Calculated properties

At the DFT-r2SCAN level, In1 Rh2 Th1 (P63/mmc) shows a shear modulus G of 31 GPa and a Young's modulus E of 86 GPa. At the r2SCAN+U level, NaSr15Cu8O24 (C2) shows a magnetic moment of 0.0 Bohr magnetons per atom. At the TASK level, TiO2-II (Pbcn) shows a theoretical direct–fundamental bandgap difference (TASK) of 0.01 eV. According to DFT-r2SCAN, the (111) surface of La2Cu2Ga (Cmmm) has a specific surface energy of 0.9 J/m^2. At the BEEF-vdW, on RPBE's structures level, Al1 Co2 Sn1(110) surface (Fm-3m) shows an adsorption energy ΔE_O calculated with the BEEF-vdW functional of -0.75 eV. According to r2SCAN+U, Ba1 O11 V6 (Cmcm) has a mass density of 5.24 g/cm3 and an energy above the lowest-energy combination of other phases of 10 meV atom⁻¹. At the DFT-r2SCAN level, interstitial Fe in HgZn2O3 (Fdd2) (remark: with the framework broken) shows a Fe binding energy (one added atom) of -0.13 eV. According to rev-vdW-DF2, Ga2 S1 Se1 (P3m1) has a volume per atom of 27 Å3/atom. At the DFT-HSE06 level, SnO2 (P-3m1) shows a theoretical E_g^dir of 3.96 eV and a theoretical SOC-corrected band gap of 3.81 eV. In the lab, SnO2 (rutile, P42/mnm) shows a band gap of 3.8 eV (powder, UV-vis-NIR diffuse reflectance). At the DFT-HSE06 level, Ag1 Hg2 In1 S4 (Cm) shows a theoretical energy gap of 0.7 eV. At the DFT-r2SCAN level, Al1 Fe3 Pt4 (Pmmm) shows a magnetic moment of 1.3 Bohr magnetons per atom. According to r2SCAN+U, Ca3 O12 V5 (R-3c) has a volume per atom of 12 Å3/atom. At the DFT-r2SCAN level, Mn2 Rh1 Ti3(100) surface (P4/mmm) shows a workfunction of 3.6 eV. According to DFT-r2SCAN, B1 Ta2 (I4/m) has an E_form of -0.6 eV atom⁻¹. At the DFT-r2SCAN level, Mg2 Na2 O3 (P21/c) shows a volume per atom of 13 Å3/atom. According to DFT-HSE06, InGa32Al15O72 (P3) has a theoretical energy gap of 5.3 eV. At the RPBE level, Ge2 Sc1 (Cmcm) (remark: −0.13 eV on another face) shows a ΔE_H (RPBE) of 0.17 eV. According to the study of doping limits (r2SCAN, against HSE06's band edges), Cs2 P2 Sn1 (Ibam) has an n-type doping limit (E_CBM − E_F) of 0.19 eV and a p-type Fermi-level pinning energy above the valence-band maximum of 0.04 eV. At the DFT-r2SCAN level, Rh1 Sb1 Sc1 (Pnma) shows a volume per atom of 19 Å3/atom. At the DFT-HSE06 level, Ga1 O4 Ta1 (Pnc2) shows a theoretical E_g^dir of 5.23 eV. At the DFT-r2SCAN level, B1 Na1 O4 Ti1 (Pnma) shows a volume per atom of 11 Å3/atom. At the DFT-HSE06 level, Li1 O6 Sr3 Ta1 (R-3c) shows a theoretical energy gap of 5.4 eV. At the DFT-r2SCAN level, Ge1 Hg2 S4(101) surface (I-42m) (remark: on (101), next to Hg and S) shows an energy barrier for dissociating gaseous H2 on the surface (r²SCAN) of 0.799 eV, a H2 dissociation TS energy (r2SCAN) of 0.80 eV and an E_FS(H2 dissociation, adjacent fragments, r²SCAN) of 0.17 eV. According to DFT-r2SCAN, Cu1 Ni1 Se2(101) surface (P-1) has a workfunction of 5.5 eV. At the DFT-r2SCAN level, O6 Sb1 Ti1 Y1 (P312) shows an elongation of the equilibrium morphology of 1, an equilibrium morphology flatness of 1.15, a weighted surface energy of the Wulff shape of 1.12 J/m^2, an energy of formation of a 5 nm nanocrystal of -2.730 eV atom⁻¹ and a Wulff crystal sphericity of 0.922. At the r2SCAN, at 300 K with vibrations level, Ir3 Si2 (P-3m1) shows a r2SCAN volume at 300 K including vibrational effects of 14.22 Å3/atom. According to DFT-r2SCAN, Ba1 Ge1 O3 (P212121) has an E_form of -2.5 eV atom⁻¹. At the r2SCAN+rVV10 level, CaLaAlO4 (I4mm) shows a mass density of 5.34 g/cm3, an energy above the lowest-energy combination of other phases of 35 meV atom⁻¹ and an atomisation energy per atom of 6.63 eV atom⁻¹. At the r2SCAN+rVV10 level, TlCuHfSe3 (Pnma) shows a volume per atom of 24 Å3/atom. At the r2SCAN+rVV10 level, Cu2 S2 Se2 Si1 Zn1 (P1) shows a mass density of 4.78 g/cm3, an energy above the lowest-energy combination of other phases of 5 meV atom⁻¹ and an atomisation energy per atom of 3.87 eV atom⁻¹. At the DFT-r2SCAN level, the (01-15) surface of Cu8Al7BO16 (R-3m) (remark: perhaps lowered by a distortion) shows a specific surface energy of 1.1 J/m^2. At the DFT-r2SCAN level, Hg1 O6 Sb2 (P-31m) shows a mass density of 7.50 g/cm3, an energy above the lowest-energy combination of other phases of -11 meV atom⁻¹ and an atomisation energy per atom of 3.79 eV atom⁻¹.